| crystal | space group | case | functional | remark | result | experimental value |
|---|---|---|---|---|---|---|
| AuBr | P4₂/ncm | isolated sheet, number of layers: 3 | revTPSS | - | theoretical smallest direct gap 1.779 eV | - |
| Zn2SSe | P-4m2 | Mn substituting for Zn, 6.25% Mn | PBEsol | - | lattice constant a 3.889 Å; lattice constant c 5.500 Å; mean distance from the doped site to its 4 nearest neighbours 2.419 Å; change in volume per atom 0.438 % | - |
| (010)-oriented Ga₅P₄As surface | Cm | slab thickness = 3.9 Å | WC | - | ionization potential 5.57 eV | - |
| δ′-NbN | P63/mmc | (10-10) surface, 7.7 Å film | PBE | - | density of states within about 0.2 eV of the Fermi level 0.474 states/eV per atom | - |
| PtBi2 | P31m | - | PBEsol | - | density of states within about 0.4 eV of the Fermi level 0.420 states/eV per atom | - |
| InGaSSe | R3m | - | PBE+D3(BJ) | - | lattice constant a 3.805 Å; lattice constant c 24.12 Å; density 4.867 g/cm³; mean distance to the nearest neighbour 2.512 Å; mean spacing of the layers 8.041 Å | - |
| InGaSe₂ | P6₃mc | isolated sheet, number of layers: 3 | optB88-vdW | doubtful | ionization potential 5.41 eV | - |
| (110)-oriented zircon-type HfSiO₄ surface | - | slab thickness = 4.7 Å | PBEsol | - | theoretical smallest direct gap 4.022 eV | - |
| Zr4S5O3 | Pm | - | r²SCAN+D3(BJ)-ATM | doubtful | mean electron effective mass 0.75 electron masses | - |
| SiC2N4 | Pn-3m | - | PBE | - | theoretical band gap 4.25 eV | - |
| BaNi₂As₂ | C2/m | - | PBE | - | density of states within about 0.2 eV of the Fermi level 0.743 states/eV per atom | - |
| indite (FeIn₂S₄) | - | - | r²SCAN | - | density of states within about 0.4 eV of the Fermi level 0.333 states/eV per atom; spin polarisation near the Fermi level -99.97 %; largest spin moment on one atom 3.436 μB | - |
| HfO2 | P42/nmc | (100) surface, 10.8 Å film | WC | - | ionization potential 5.76 eV | - |
| In4GaP5 | Cm | - | PBEsol | - | lattice constant a 7.094 Å; lattice constant b 4.095 Å; lattice constant c 16.92 Å | - |
| tetragonal BaTiO₃ | - | - | PBEsol | - | mean electronic relative permittivity 6.207; long-wavelength refractive index (mean over directions) 2.491 | electronic permittivity 5.3 (tetragonal perovskite, single crystal, ellipsometry), refractive index 2.4 (perovskite) |
| InGaN2 | R-3m | (11-20) surface, 4.7 Å film | r²SCAN | - | work function 4.84 eV | - |